First-principles data

formula	symmetry	system	functional	result	expt.
Bi₅SbSe₂Te₇	P3m1	(0001)-plane biaxial strain: +1%	r2SCAN+D3(BJ)	unit-cell edge length a 4.360 Å; c 30.47 Å; density 7.341 g/cc; average nearest-neighbour interatomic distance 3.053 Å; min. Se–1NN distance 2.903 Å; maximum first-shell Se–neighbour separation r_max 3.115 Å	-
Rb₂Fe₃ZnF₁₂	C2/m	-	PBE+U	unit-cell edge length a 12.78 Å; unit-cell parameter b 7.475 Å; c 7.463 Å; interaxial angle β in the conventional cell 124.5 degrees	-
PrAu₂Al₂	P4/nmm	(110)-plane biaxial strain: +1.5%	DFT-PBEsol	unit-cell edge length a 4.363 Å; c 10.53 Å; density 9.756 g/cc; average nearest-neighbour interatomic distance 2.690 Å; min. Au–1NN distance 2.503 Å; maximum first-shell Au–neighbour separation r_max 2.584 Å	-
Bi₂Sb₄SeTe₈	Cm	(100)-plane biaxial strain: +4.5%	r2SCAN+D3(BJ)	unit-cell edge length a 21.88 Å; unit-cell parameter b 4.485 Å; c 11.94 Å; density 6.494 g/cc; average nearest-neighbour interatomic distance 2.998 Å; min. Sb–1NN distance 2.718 Å	-
RuNiSi₄	R-3m	P = 2.5 GPa	DFT-PBEsol	unit-cell edge length a 3.840 Å; c 19.31 Å; density 5.496 g/cc; average nearest-neighbour interatomic distance 2.339 Å; mean bond length between the Ni site and its 8 nearest neighbours 2.341 Å	-
HfMoN₂	P-3m1	+1.5% [1-100] uniaxial strain	DFT-r2SCAN	unit-cell edge length a 2.988 Å; c 5.737 Å; density 11.43 g/cc; average nearest-neighbour interatomic distance 2.234 Å; min. N–1NN distance 2.231 Å; maximum first-shell N–neighbour separation r_max 2.246 Å	-
MoSiC₂	P-4m2	(001)-plane biaxial strain: +3%	DFT-PBEsol	unit-cell edge length a 3.210 Å; c 4.634 Å; density 5.150 g/cc; average nearest-neighbour interatomic distance 1.955 Å; min. Mo–1NN distance 2.031 Å; maximum first-shell Mo–neighbour separation r_max 2.031 Å	-
TiWAl₂Co₂	Imm2	-	DFT-PBE	unit-cell edge length a 4.874 Å; unit-cell parameter b 4.957 Å; c 6.629 Å; density 8.368 g/cc; average nearest-neighbour interatomic distance 2.509 Å	-
sodium nitrite (NaNO₂)	Imm2	+0.8% [001] uniaxial strain	DFT-PBEsol	unit-cell edge length a 3.540 Å; unit-cell parameter b 5.412 Å; c 5.566 Å; density 2.149 g/cc; average nearest-neighbour interatomic distance 1.565 Å; min. O–1NN distance 1.267 Å	NaNO2 (Imm2): a = 3.518, b = 5.382, c = 5.535 Å (120 K, on the paper's own axes); unstrained NaNO2 (Imm2): density = 2.168 g/cm³ (given as specific gravity)
Pb2ZrSnO6	Amm2	-3% biaxial strain in the (100) plane	DFT-r2SCAN	unit-cell edge length a 8.367 Å; unit-cell parameter b 5.680 Å; c 5.760 Å; density 8.738 g/cc; average nearest-neighbour interatomic distance 2.090 Å; min. O–1NN distance 1.979 Å	-
iron digermanide (FeGe₂)	Fmmm	-	DFT-PBEsol	unit-cell edge length a 4.883 Å; unit-cell parameter b 8.232 Å; c 8.247 Å; density 8.059 g/cc; average nearest-neighbour interatomic distance 2.491 Å; min. Fe–1NN distance 2.441 Å	FeGe2 (tetragonal, I4/mcm): density = 7.7 g/cm³
HfTa₂C₃	P-3m1	(0001)-plane biaxial strain: -2.4%	DFT-PBE	unit-cell edge length a 3.128 Å; c 7.977 Å; density 14.16 g/cc; average nearest-neighbour interatomic distance 2.231 Å; min. Hf–1NN distance 2.283 Å; maximum first-shell Hf–neighbour separation r_max 2.283 Å	-
FeZn₁₃	C2/m	(001)-plane biaxial strain: +1.6%	DFT-PBEsol	unit-cell edge length a 10.74 Å; unit-cell parameter b 7.550 Å; c 4.925 Å; density 7.676 g/cc; average nearest-neighbour interatomic distance 2.522 Å; min. Zn–1NN distance 2.463 Å	FeZn13 (C2/m): a = 13.408, b = 7.605, c = 5.074 Å (X-ray diffraction, on the paper's own axes); unstrained FeZn13 (monoclinic, C2/m): density = 7.18 g/cm³
PbRu3O8	Cmmm	-1% biaxial strain in the (001) plane	DFT-PBE	unit-cell edge length a 6.490 Å; unit-cell parameter b 6.601 Å; c 6.451 Å; density 7.671 g/cc; average nearest-neighbour interatomic distance 1.976 Å; min. Ru–1NN distance 1.924 Å	-
ZrNbCrN₃	Imm2	(001)-plane biaxial strain: -0.75%	DFT-PBEsol	unit-cell edge length a 3.051 Å; unit-cell parameter b 4.364 Å; c 9.242 Å; density 7.508 g/cc; average nearest-neighbour interatomic distance 2.115 Å; min. Nb–1NN distance 2.129 Å	-
Ga4PAs3	I-42m	-3% biaxial strain in the (001) plane	DFT-PBE	unit-cell edge length a 5.515 Å; c 11.65 Å; density 5.011 g/cc; average nearest-neighbour interatomic distance 2.404 Å; min. P–1NN distance 2.375 Å; maximum first-shell P–neighbour separation r_max 2.375 Å	-
PbSbAsO6	P312	+1% biaxial strain in the (0001) plane	DFT-PBE	unit-cell edge length a 5.238 Å; c 5.455 Å; density 6.404 g/cc; average nearest-neighbour interatomic distance 1.985 Å; min. Pb–1NN distance 2.596 Å; maximum first-shell Pb–neighbour separation r_max 2.596 Å	-
Y₂ScInN₄	R3m	P = 8 GPa	DFT-PBEsol	unit-cell edge length a 3.308 Å; c 31.78 Å; density 6.510 g/cc; average nearest-neighbour interatomic distance 2.303 Å; min. Y–1NN distance 2.339 Å; maximum first-shell Y–neighbour separation r_max 2.381 Å	-
Al₂Ge₄O₁₁	P-1	+1% [010] uniaxial strain	r2SCAN+D3(BJ)	unit-cell edge length a 5.271 Å; unit-cell parameter b 5.352 Å; c 9.425 Å; density 3.765 g/cc; average nearest-neighbour interatomic distance 1.738 Å; min. O–1NN distance 1.691 Å	-
Sr2TiSnO6	I4/m	-	DFT-PBEsol	unit-cell edge length a 5.576 Å; c 8.020 Å; density 5.831 g/cc; average nearest-neighbour interatomic distance 2.089 Å; min. Ti–1NN distance 1.952 Å; maximum first-shell Ti–neighbour separation r_max 1.956 Å	-
Co₃Pt₂Ni₃	P-4m2	(001)-plane biaxial strain: +1.6%	DFT (LDA)	unit-cell edge length a 3.627 Å; c 6.992 Å; density 13.41 g/cc; average nearest-neighbour interatomic distance 2.514 Å; min. Co–1NN distance 2.508 Å; maximum first-shell Co–neighbour separation r_max 2.565 Å	-
lead(II) sulfite (PbSO₃)	P2₁/m	(010)-plane biaxial strain: +0.75%	DFT-PBEsol	unit-cell edge length a 4.508 Å; unit-cell parameter b 5.290 Å; c 6.364 Å; density 6.538 g/cc; average nearest-neighbour interatomic distance 1.749 Å; min. O–1NN distance 1.542 Å	PbSO3 (P21/m): a = 4.542, b = 5.333, c = 6.413 Å (single crystal, X-ray diffraction, on the paper's own axes); unstrained PbSO3 (scotlandite, monoclinic, P21/m): density = 6.4 g/cm³ (calculated from X-ray cell)
Al2AsP	P-4m2	-	DFT (LDA)	unit-cell edge length a 3.913 Å; c 5.530 Å; density 3.135 g/cc; average nearest-neighbour interatomic distance 2.382 Å; min. P–1NN distance 2.369 Å; maximum first-shell P–neighbour separation r_max 2.369 Å	-
CaAl₂ZrO₆	R32	P = 4.5 GPa	DFT-PBEsol	unit-cell edge length a 5.176 Å; c 12.40 Å; density 4.870 g/cc; average nearest-neighbour interatomic distance 1.920 Å; min. Al–1NN distance 1.841 Å; maximum first-shell Al–neighbour separation r_max 1.908 Å	-